Computed values

Q: What does PBEsol give for MgAg₂SiS₄ (I4̄) (+4.5% biaxial strain in the (001) plane, other dimensions held)?
A: The ΔE vs. the undeformed cell is 33.38 meV atom⁻¹ and the average in-plane stress (tensile positive) is 5.124 GPa.

Q: What does GFN1-xTB (tight binding) give for Ga₃AlP₃As (Cm) (+2% biaxial strain in the (001) plane)?
A: The atomic volume is 22.9 Å³ per atom.

Task: estimate the PBE+D3(BJ) result for Sn₅Ge₅Si₂ (Cm) (+3.6% shear strain between [100] and [010]).
Answer: density of electronic states g(E) within roughly 0.4 eV on either side of the Fermi level 0.108 states/eV per atom

Q: What does MACE-MPA-0 (machine-learned potential) give for SrCaPb2S6 (I-42m)?
A: The formation energy per atom is -0.83 eV atom⁻¹.

Q: What does PBEsol give for ordered Sn₀.₅Ge₀.₅O₂ (Cmmm) (-1.2% uniaxial strain along [010])?
A: The atomic volume is 10.7 Å³ per atom.

Task: estimate the GFN1-xTB (tight binding) result for 2H-SiC (+2% biaxial strain in the (0001) plane, other dimensions held).
Answer: ΔE vs. the undeformed cell 13.99 meV atom⁻¹ and average in-plane stress (tensile positive) 9.497 GPa

Task: estimate the PBE+U result for HfTi3O8 (P2/m) (-1.5% biaxial strain in the (100) plane, other dimensions held) (remark: doubtful).
Answer: conduction-band effective mass 0.80 m0

Task: estimate the PBEsol result for YScGa₄N₆ (Cm) (+1.6% biaxial strain in the (100) plane).
Answer: conduction-band effective mass 0.42 m0

Task: estimate the PBE result for zinc-blende ZnS (+2% biaxial strain in the (111) plane, other dimensions held).
Answer: ΔE vs. the undeformed cell 7.509 meV atom⁻¹ and average in-plane stress (tensile positive) 3.070 GPa

Q: What does PBEsol give for Sr₂BiTaO₆ (I4/m)?
A: The atomic volume is 14.7 Å³ per atom.

Task: estimate the r2SCAN result for Fe₄P (Pm3̄m).
Answer: density of electronic states g(E) within roughly 0.2 eV on either side of the Fermi level 0.647 states/eV per atom, spin polarization P close to the Fermi level -60.82 % and max. atomic spin moment m_s 3.407 μB

Q: What does LDA give for GeH₄ (Cmcm)?
A: The computed band gap is 0.00 eV.

Q: What does PBEsol give for Fe₆PtNi (P4/mmm) (-1% biaxial strain in the (001) plane)?
A: The atomic volume is 11.8 Å³ per atom.

As measured, KCdF3 (Pnma) has a volume of 16.13 Å³/atom (diffraction).
Q: What does r2SCAN give for cubic KCdF₃ (Pm3̄m)?
A: The atomic volume is 16.9 Å³ per atom.

Q: What does PBE give for PbSnSe₂ (R3̄m) (on the lattice of PbSnS2) (remark: without LO-TO splitting)?
A: The highest-frequency Γ mode without LO–TO splitting is 155 cm⁻¹.

Q: What does PET-OMat-S (machine-learned potential) give for LiCoOSe (R3m) (at 6 GPa)?
A: The atomic volume is 11.7 Å³ per atom.

Q: What does PBEsol give for Zr₃Ge₃N₈ (R3)?
A: The atomic volume is 12.5 Å³ per atom.

Q: What does CHGNet 0.3.0 (machine-learned potential) give for YBi (Fm3̄m) (on the lattice of YSb)?
A: The G_Hill is 14.03 GPa, the polycrystalline Young's modulus (Hill) is 39.68 GPa, the elastic constant C11 is 117.9 GPa, the elastic constant C12 is 56.57 GPa, the elastic constant C44 is 7.79 GPa and the Voigt-Reuss-Hill Poisson ratio ν_VRH is 0.414.

Q: What does PBEsol give for Sr₂TiFeO₆ (Fm3̄m) (on the lattice of Sr2RuFeO6)?
A: The net magnetization is 0.20 μB/atom.

Q: What does PET-MAD-S 1.6 (machine-learned potential) give for HfTaWC₃ (C2/c)?
A: The formation energy per atom is -0.57 eV atom⁻¹.

Task: estimate the PW91 result for CaTeO₄ (P6₂22).
Answer: computed direct gap E_g,dir 2.431 eV

Task: estimate the r2SCAN result for GeBi₂Se₂Te₂ (I4̄m2).
Answer: formation energy per atom -0.11 eV atom⁻¹

Task: estimate the r2SCAN result for Mg₂Co₃Ni₃C₂ (P4̄m2).
Answer: ρ_calc 6.658 g cm⁻³, mean nearest-neighbour distance 2.030 Å, cell length a 3.751 Å and lattice constant c 7.541 Å

Q: What does SevenNet-0 (machine-learned potential) give for InCuO (C2/m)?
A: The formation energy per atom is -0.55 eV atom⁻¹.